DFT results

DFT (PBEsol) gives the (001) face of B20 NiSi in P213, No. 198 (4.5 Å film) a density of states within about 0.2 eV of the Fermi energy of 0.341 states/eV per atom. DFT (r2SCAN) gives a neutral gallium vacancy defect (VGa) (next to 1 As and 3 Sb) in Ga3Al2As2Sb3 in Cm, No. 8 (30-atom cell) an average outward displacement of the defect's nearest neighbors of -0.314 Å and a displacement d_max of the most displaced host atom of 0.359 Å. DFT (PBEsol) predicts that Sr substituting for K in perovskite KNiF3 in Pm-3m (1 in 6) has a substitution energy of -1.92 eV. DFT (LDA) gives the (100) face of TiPtSiGe in Pmn21, No. 31 (3.7 Å film) (remark: doubtful: the gap is so narrow that the bands may be crossed or inverted) a computed energy band gap of 0.07 eV. DFT (PBE) predicts that the (11-20) face of MgZnO2 in R-3m, No. 166 (8.9 Å film) has an ionization potential (IP) of 4.50 eV. DFT (PBEsol) gives the (10-10) face of TiPdGe in P-62m, No. 189 (15.1 Å film) a mean distance to the closest neighbouring atom of 2.538 Å, a slab thickness between the outermost nuclei of 13.87 Å and a shortest nearest-neighbor distance of 2.416 Å. AM05 predicts that the (001) face of MgAl4 in C2/m, No. 12 (12.5 Å film) has a work function φ of 4.09 eV. DFT (PBEsol) predicts that an ultrathin sheet of TaNb3Se8 has a mean distance to the closest neighbouring atom of 2.580 Å, a vertical distance between the top and bottom atoms of 3.408 Å, a lattice parameter a of 6.846 Å, an average distance between Ta and its 6 nearest neighbours of 2.581 Å and an average distance between Nb and its 6 nearest neighbours of 2.590 Å. PBE+D3(BJ) gives MgZnCl4 in C2/m, No. 12 (remark: doubtful) a direction-averaged hole mass mh (harmonic mean) of 1.134 m_0. DFT (PBEsol) gives the (001) face of rocksalt YSb in Fm-3m, No. 225 (12.2 Å film) a mean distance to the closest neighbouring atom of 3.020 Å, a slab thickness between the outermost nuclei of 9.432 Å and a shortest nearest-neighbor distance of 2.979 Å. DFT (PBEsol) gives a neutral aluminum vacancy defect (VAl) (8-fold site) in IrCu2Al3 in Cmmm, No. 65 (24-atom cell, from the pure elements) an E_f of 1.47 eV. DFT (PBE) predicts that a neutral H interstitial in delafossite AgInO2 in R-3m (28-atom cell) has a displacement d_max of the most displaced host atom of 0.644 Å. DFT (r2SCAN) gives Hf2InC MAX phase in P63/mmc, No. 194 a density of states within about 0.4 eV of the Fermi energy of 0.254 states/eV per atom. DFT (r2SCAN) predicts that neutral bismuth on the thallium site (BiTl) in TlBiS2 in R-3m, No. 166 (under +1.5% of biaxial strain in the (0001) plane, 28-atom cell, from the pure elements) (remark: doubtful: it includes the strain energy of another functional's geometry) has an E_f of 1.43 eV. DFT (PBEsol) gives the (110) surface of rock-salt TaC in Fm-3m (9.5 Å film) a work function φ of 4.07 eV. In the lab, TaC (Fm-3m) shows a work function of 4.38 eV. DFT (PBEsol) predicts that the (100) face of NbWSi4 in C2/m, No. 12 (12.0 Å film) has a mean distance to the closest neighbouring atom of 2.568 Å, a slab thickness between the outermost nuclei of 10.38 Å and a shortest nearest-neighbor distance of 2.525 Å. DFT (PBE) predicts that the (10-10) face of delta′-NbN (7.7 Å film) (remark: doubtful: it includes the strain energy of another functional's geometry) has a surface energy of 2.28 J m⁻². BLYP gives Ba substituting for Y (site 1 of 2) in Y2Sc2AlN5 in R3m (1 in 6) (remark: doubtful: it includes the strain energy of another functional's geometry) a substitution energy of 2.57 eV. PET-OMat-S (machine-learned potential) gives the (11-20) face of Sn5SeTe4 in R-3m, No. 166 (8.8 Å film) a surface energy of 0.17 J m⁻². DFT (r2SCAN) gives neutral hydrogen in an interstitial position (H_i) in ScZn12 in C2/m, No. 12 (26-atom cell, Zn-rich) (remark: doubtful: it includes the strain energy of another functional's geometry) an E_f of 0.69 eV. DFT (r2SCAN) gives Mg2Cd2ZnHgO6 in Cm a volume of 14.0 Å^3/atom. DFT (PBE) predicts that Ca2NCl in P-3m1 has a lattice parameter a of 3.622 Å, a unit cell dimension c of 6.899 Å, a ρ of 2.747 g/cm3, a mean distance to the closest neighbouring atom of 2.588 Å and a shortest nearest-neighbor distance of 2.441 Å. DFT (PBEsol) gives GaAlAsP in Cm an enthalpy of formation of -0.43 eV atom⁻¹. DFT (PBE) predicts that the (10-10) face of cadmoselite (CdSe) (7.6 Å film) has an E_vac − E_CBM of 4.39 eV. When CdSe (wurtzite, P63mc) is measured, the electron affinity is 4.95 eV (300 K).